DFT results

| Crystal | Symmetry | Method | Highest zone-center phonon frequency of the computed cell [1/cm] | Largest local magnetic moment (spin contribution) [μ_B] | expt. |
|---|---|---|---|---|---|
| MnCuO2 | I4122, no. 98 | DFT-HSE06 | 705.8 | 3.411 | MnCuO2 (triclinic low-temperature crednerite (C-1 setting), P-1): ordered moment 3.03 μB (for Mn, 4 K, neutron powder diffraction) |